Calculated properties

[r2SCAN+D3(BJ)] Ne (neon) [Fm-3m] (remark: doubtful: two programs disagree under rVV10): volume per atom = 17 Å³ per atom
[HSE06] AuCuRb2Cl2Br4 [I4/mmm], external pressure of 1 GPa: volume per atom = 30 Å³ per atom
[PBEsol] BiHgBaNa [F-43m]: volume per atom = 32 Å³ per atom
[PBEsol] In (indium metal) [P6_3/mmc]: volume per atom = 26 Å³ per atom; vs experiment: In (I4/mmm): volume = 26.02 Å³/atom (diffraction)
[PET-OMAD-S (machine-learned potential)] ZrHf3O8 [I-42m], ε_biax = -1% in the (001) plane: volume per atom = 11 Å³ per atom
[PBEsol] Ni2CuSn2 [P3m1]: volume per atom = 16 Å³ per atom
[r²SCAN] Hg2GeSiAs4 [Fmm2]: volume per atom = 25 Å³ per atom
[PBEsol+D3(BJ)] As2SSe2 [R-3m], at 4 GPa: volume per atom = 20 Å³ per atom
[r²SCAN] Cu2CdSnTe4 [I-42m], +2% uniaxial strain along [110]: volume per atom = 30 Å³ per atom
[HSE06+D3] orthorhombic CHN [Imm2] (remark: doubtful: two programs disagree under rVV10): volume per atom = 14 Å³ per atom
[HSE06] BiLi9Sb2 [Immm], ε_biax = +0.75% in the (001) plane: volume per atom = 18 Å³ per atom
[SevenNet-0 (machine-learned potential)] Rb2TeO2F4 [I4/m]: volume per atom = 21 Å³ per atom
[HSE06] SnIn2SrO6 [R-3], ε_biax = +0.5% in the (0001) plane: volume per atom = 16 Å³ per atom
[HSE06] rutile SnO2 [P42/mnm]: volume per atom = 12 Å³ per atom; vs experiment: volume = 11.92 Å³/atom (diffraction)
[SevenNet-0 (machine-learned potential)] AgSn2Se3 [Immm], -1% biaxial strain in the (001) plane: volume per atom = 25 Å³ per atom
[rVV10] Kr (krypton) [Fm-3m]: volume per atom = 42 Å³ per atom